Calculated properties

Experiment gives In2Ge2O7 (C2/m) a volume of 12.54 Å³/atom (diffraction).
Q: What does r2SCAN give for In₂Ge₂O₇ [Fd3̄m, cubic]?
A: The volume is 10.5 Å³/atom.

Q: What does HSE06, with r2SCAN's spin-orbit correction give for AgCu₂NbSe₄ [P4̄2m, tetragonal]?
A: The calculated band gap in the photodiode is 2.00 eV.

Task: estimate the r2SCAN+rVV10 result for a Zn₂Sn₂As₃P(101̄) slab [C2, monoclinic].
Answer: surface energy 0.94 J/m2

Q: What does BSE on r2SCAN give for SnB₂O₃F₂ [P31m, trigonal]?
A: The linear dichroism of the F K edge is 3.38 Mb and the depth of the F K edge's first peak under the conduction band by the Bethe-Salpeter equation is 1.0 eV.

Q: What does phonons alone in r2SCAN, at 300 K give for Y₄CN [Imma, orthorhombic]?
A: The mean free path of electrons at 300 K in r2SCAN, with any correction for spin-orbit coupling is 4.5 nm and the phonon-limited resistivity at 300 K is 53.52 μΩ cm.

Task: estimate the r2SCAN result for Bi₂Ir₂O₇ [Fd3̄m, cubic].
Answer: width of the hyperbolic range of photon energy 0.00 eV, chroma C* 19, redness a* -1, yellowness b* -19, least plasma energy over polarisations 2.72 eV and ratio of the second-greatest to the greatest of the three principal plasma energies 1

Q: What does PBEsol give for Co₁₃Pt₃ [P6̄m2, hexagonal]?
A: The bulk modulus is 246 GPa.

Task: estimate the Boltzmann equation in r2SCAN, with Cd's mass set to 200.6 result for CdBeSe2 [I-42d] (temperature: 300, mass of: Cd, mass: 200.6).
Answer: mean lattice thermal conductivity at 300 K by the Boltzmann equation in r2SCAN, with one element's mass changed 5.42 W/(m K), lattice thermal conductivity in its best direction at 300 K by the Boltzmann equation in r2SCAN, with one element's mass changed 5.74 W/(m K), lattice thermal conductivity in its worst direction at 300 K by the Boltzmann equation in r2SCAN, with one element's mass changed 4.80 W/(m K), ratio of the best direction's lattice thermal conductivity to the worst's at 300 K by the Boltzmann equation in r2SCAN, with one element's mass changed 1.20, mean lattice thermal conductivity with one isotope of each element at 300 K by the Boltzmann equation in r2SCAN, with one element's mass changed 5.56 W/(m K) and mean width of the phonons, as a share of their frequency, at 300 K by the Boltzmann equation in r2SCAN, with one element's mass changed 1.16 %

When MgTiO3 (R-3) is measured, the band gap is 3.7 eV (298 K).
Task: estimate the HSE06 result for geikielite (MgTiO₃).
Answer: calculated least direct gap 5.34 eV

Q: What does HSE06 give for rhombohedral YOF?
A: The lattice thermal conductivity in its best direction at 300 K by the Boltzmann equation in HSE06 is 7.04 W/(m K).

Q: What does G0W0 from r2SCAN (with r2SCAN's spin-orbit coupling added) give for Ba₃Ir(CN)₃ [P6₃/m, hexagonal]?
A: The calculated least direct gap by G0W0 with spin-orbit coupling is 2.08 eV and the calculated excess of the least direct gap over the band gap by G0W0 with spin-orbit coupling is 0.58 eV.

Task: estimate the HSE06 result for Sr₅W₃O₁₄ [Cc, monoclinic] (remark: without LO-TO splitting).
Answer: top optical phonon 977 cm-1

Q: What does HSE06 give for Cu₂HgSiS₄ [I4̄2m, tetragonal]?
A: The energy of formation is -0.53 eV/atom.

Task: estimate the r2SCAN result for a Th₅Rh₂(100) slab [C2/c, monoclinic].
Answer: work function 2.66 eV

Q: What does r2SCAN+rVV10 give for InAlSb2 [P-4m2]?
A: The density is 5.04 g/cm³, the energy above competing phases is 8 meV/atom and the cohesive energy is 3.21 eV/atom.

Task: estimate the r2SCAN result for Ho₂Co₁₅Ni₂ [R3̄m, rhombohedral].
Answer: shear modulus 56 GPa and Young's modulus 150 GPa

Task: estimate the r2SCAN result for a T2-phase Nb₅GeB₂(102) slab.
Answer: work function 4.01 eV

Q: What does r2SCAN give for K2S3 [Cmc21]?
A: The lattice thermal conductivity in its best direction at 300 K by the Boltzmann equation in r2SCAN is 1.00 W/(m K).

When Sr2TiO4 (I4/mmm) is measured, the band gap is 3.25 eV (powder, photoelectrochemical photocurrent spectrum).
Task: estimate the QSGW result for Ruddlesden-Popper Sr₂TiO₄.
Answer: calculated band gap 4.77 eV

Q: What does r2SCAN give for Zn₂GeSiP₄ [I4̄, tetragonal]?
A: The density is 3.80 g/cm³, the energy above competing phases is 0 meV/atom and the cohesive energy is 3.48 eV/atom.

Task: estimate the r2SCAN result for a Ba₂Ru₃O₁₀(110) slab [C2/m, monoclinic].
Answer: surface energy 0.80 J/m2

Q: What does HSE06 give for ZrSnSe₄ [Imm2, orthorhombic]?
A: The volume is 28.4 Å³/atom.

Task: estimate the r2SCAN+rVV10 result for Rb2Zn3SiP4 [C222].
Answer: shear modulus 24 GPa and Young's modulus 61 GPa

Experimentally, ZnIn2Te4 (I-4) has a smallest direct gap of 1.87 eV (reflectivity) and a band gap of 1.4 eV (indirect, photoconductivity).
Task: estimate the HSE06 result for ZnIn₂Te₄ [I4̄, tetragonal].
Answer: calculated least direct gap 1.69 eV and calculated band gap with spin-orbit coupling 1.38 eV